Computed values

crystal, symmetry, system, method, computed band gap [eV], experiment
K4Ni3O6, P1, -, r2SCAN+U, 0.86, -
Cs3As2Br9, P-3m1, -, r2SCAN+rVV10, 2.10, -
PbBiVO5, C2/m, -, HSE06 hybrid DFT, 3.69, -
Cu3Te2, P21/m, -, r2SCAN meta-GGA, 0.00, -
YGaN2, Pmc21, -, r2SCAN meta-GGA, 1.58, -
SD-Li2PO2N, -, -, HSE06+D3, 7.92, -
Cs2Mo4O13, P-1, start: r²SCAN, GW (G₀W₀@r2SCAN), 5.40, -
foordite SnNb2O6, -, -, HSE06 hybrid DFT, 2.53, "optical gap = 2.3 eV (powder, diffuse reflectance)"
Mg2HgZnS4, I-42m, -, QSGW, 3.90, -
Au(SO3)Br, P-1, -, r2SCAN+rVV10, 0.84, -
Li2CdTiO4, I-42m, -, HSE06 hybrid DFT, 4.54, -
KY2CuS4, Cmcm, -, HSE06 hybrid DFT, 1.90, -
Cu2ScTe3, C2/m, -, HSE06 hybrid DFT, 0.00, -
Li2GeTeO6, R3, -, HSE06 hybrid DFT, 5.26, "band gap = 4.65 eV (powder, diffuse reflectance)"
Mg3AuAl4(HPO4)4(PO4)4·8H2O, P1, -, HSE06 hybrid DFT, 2.78, -
ordered Ge0.5Si0.5S2, P21/c, -, r2SCAN meta-GGA, 2.70, -
anti-Ruddlesden–Popper Ba4As2O, I4/mmm, -, G0W0 with spin-orbit coupling, 1.54, -
Y16NiSi31, Fmm2, nonmagnetic calculation, r2SCAN meta-GGA, 0.00, -
Li2ZnCl4, Pnma, -, G0W0 with spin-orbit coupling, 7.85, -
SrCu2O2, I41/amd, -, r2SCAN meta-GGA, 2.13, band gap = 3.3 eV (298 K)
ScAgPo2, P3m1, -, HSE06 hybrid DFT, 0.99, -
Pd7WSe16, R-3, -, HSE06 hybrid DFT, 0.00, -
MgSc2Se4 spinel, -, -, HSE06 hybrid DFT, 2.03, "band gap = 2.3 eV (powder, optical absorption)"
CdHfO3, Pnma, -, HSE06 hybrid DFT, 4.05, -
CaGa2Se4, P-3m1, -, r2SCAN+rVV10, 0.33, -
defect stannite HgIn2Te4, -, -, r2SCAN+rVV10, 0.83, "band gap = 0.9 eV (defect stannite, single crystal, 300 K, direct, E perpendicular to c, electroreflectance)"
La4CoCu3, Pm, -, r2SCAN+rVV10, 0.00, -
Mg4Mo2O9, P-3c1, no spin, HSE06 hybrid DFT, 1.46, -
Ag2CuSbSe4, I-4, -, HSE06 hybrid DFT, 0.29, -
La12Bi3NbO28, P2/m, nonmagnetic calculation, r2SCANh, 2.97, -
ordered V3Sb0.2P12.8, C2, -, HSE06 hybrid DFT, 0.34, -
Ba2InNbO6, Fm-3m, -, HSE06 hybrid DFT, 5.12, -